DFT-r2SCAN run on CaLa4Si3O13 (P63), neutral O vacancy finished: net magnetic moment of the vacancy supercell relative to the pristine supercell = 0.00 μB
r2SCAN+rVV10 run on CaNd2Te4 (I-42d) finished: E_f = -1.76 eV atom⁻¹
DFT-r2SCAN run on BaCuS3 (P21/c) finished: shear modulus = 21 GPa, E = 54 GPa
DFT-r2SCAN run on cubic VNa₃Se₄ (No. 217) finished: density = 3.66 g cm⁻³, cohesive energy of the solid = 3.33 eV atom⁻¹
r2SCAN+rVV10 run on monoclinic Cd₂Hg₂MgSe₅ (No. 5) finished: calculated energy band gap = 0.73 eV
DFT-r2SCAN run on tetragonal Sn₃CuNa (No. 107) finished: net spin moment = 0.00 μB/atom
DFT-r2SCAN run on InSbO4 (P2/c), (11-1) surface finished: E_vac − E_VBM = 7.49 eV
RPBE run on hexagonal Zn₃Zr (0001) surface (No. 194), slab: large finished: ΔE_ads(OH) at the RPBE level = -1.63 eV
r2SCAN+rVV10 run on tetragonal ordered Hg₀.₇₅Zn₀.₂₅Te (No. 121) finished: average volume per atom = 32.9 Å³/atom
a fit to the RPA's screening (on r2SCAN's bands) run on MgZn3Te4 (I-42m) finished: screening wavenumber = 1.15 Å⁻¹
DFT-r2SCAN run on monoclinic Zr₂Hf₂N₃ (No. 12) finished: E_f = -1.70 eV atom⁻¹
DFT-r2SCAN run on Sc2Fe (I4/mmm) finished: density = 4.34 g cm⁻³, ΔE vs. competing phases = 110 meV atom⁻¹, cohesive energy of the solid = 4.21 eV atom⁻¹, Fermi-level density of states = 0.28 per eV per atom
an estimate of Ce³⁺'s light (r2SCAN+U ΔSCF and a learned potential's force constants) run on orthorhombic MgLa₂O₂Se₂ (No. 72) finished: estimated Stokes shift of the Ce³⁺ emission = 0.43 eV, predicted full width at half maximum of each of the two Ce³⁺ emission sub-bands at 300 K = 267 meV
DFT-r2SCAN run on zinc-blende ZnS (F-43m), (110) surface (remark: on (110), next to S and Zn) finished: r2SCAN activation energy for H₂ dissociation from the gas phase = 1.073 eV, H₂ dissociation barrier relative to the adsorbed molecule at the r2SCAN level = 1.14 eV, r2SCAN transition-state energy for H₂ dissociation = 1.07 eV, final-state energy for H₂ dissociation onto adjacent sites (r2SCAN) = 0.83 eV
DFT-r2SCAN run on orthorhombic MoY₂O₅ (No. 62) finished: average volume per atom = 11.3 Å³/atom
DFT-r2SCAN run on orthorhombic SnTi₃C (No. 63) finished: average volume per atom = 15.4 Å³/atom
DFT-PBEsol run on cubic Ir₄Na₃Ge₄ (No. 217) finished: net spin moment = 0.00 μB/atom
DFT-HSE06 run on cubic Zn₄OS₃ (No. 215) finished: calculated minimum direct band gap = 2.31 eV
DFT-r2SCAN run on tetragonal Ho₅SiS₄ (No. 87) finished: B_0 = 96 GPa
r2SCAN+rVV10 run on tetragonal Sr₈As₅I (No. 82) finished: interband spacing to the next-higher band at the electron band edge = 0.04 eV, minimum splitting between the top two valence bands near the VBM = 0.00 eV, effective hole mass m_h* along the direction of smallest mass = 0.80 m0, maximum eigenvalue of the hole effective-mass tensor = 0.95 m0, abs(E_v↑ − E_v↓) = 0.00 eV, energy separation to the next band at the valence band maximum = 0.00 eV
an optimally tuned hybrid with spin-orbit coupling run on Cs2ZrCl6 (Fm-3m) finished: calculated energy band gap = 6.82 eV; vs measured: Cs2ZrCl6 (Fm-3m): optical gap = 4.77 eV (nanostructure, UV-visible absorption onset)
DFT-r2SCAN run on triclinic HgAg₂SiSe₃S (No. 1) finished: net spin moment = 0.00 μB/atom
DFT-HSE06 run on SrAu2SnSe4 (I222) finished: calculated energy band gap = 1.90 eV
r2SCAN+rVV10 run on tetragonal SnCdCuAgSe₄ (No. 82) finished: E = 45 GPa
DFT-HSE06 run on rhombohedral TlCsO₂ (No. 166) finished: calculated energy band gap = 2.14 eV
DFT-r2SCAN run on tetragonal Pt₂CeSi₂ (103) surface (No. 129) finished: surface energy = 1.40 J m⁻²
RPBE run on hexagonal GaHf₃C₂ (0001) surface (No. 194) finished: ΔE_ads(CO) at the RPBE level = -2.539 eV
r2SCAN+rVV10 run on tetragonal Zn₇IrSm₁₆Sb₃₂ (No. 121) finished: E_f = -0.85 eV atom⁻¹
r2SCAN+rVV10 run on Tl9HoTe6 (I4/m), (101) surface finished: surface energy = 0.31 J m⁻²
DFT-r2SCAN run on rhombohedral AuYO₂ (No. 166) finished: shear modulus = 28 GPa, E = 79 GPa
TASK run on Ba4Cu2Sc2O9 (Fmmm) finished: calculated energy difference ΔE_g between the smallest direct and fundamental band gaps in TASK = 0.05 eV
r2SCAN+rVV10 run on orthorhombic BeCdTe₂ (No. 33), Cᵢ center finished: binding energy for single-C insertion = -4.60 eV, relaxation volume of one C interstitial = 19.0 Å3, net spin moment change of the simulation cell after inserting one carbon atom = 0.00 μB